Calculated properties

Compound  Symmetry  System  Functional  Conduction-electron plasma energy [eV]  experimental value
CaCu4As2  R-3m, no. 166  -  r2SCAN, from the optical spectrum  3.22  -
Tm5As2S4  P2/m, no. 10  wavelength: 1064, thickness: 10  r2SCAN, from the optical spectrum  3.13  -
CsAu4  Fmmm, no. 69  -  r2SCAN, from the optical spectrum  5.32  -
HfN  P63/mmc, no. 194  -  r2SCAN, from the optical spectrum  2.55  HfN (Fm-3m): plasma energy 8.01 eV (film, 295 K, Drude-Lorentz fit to published optical spectra)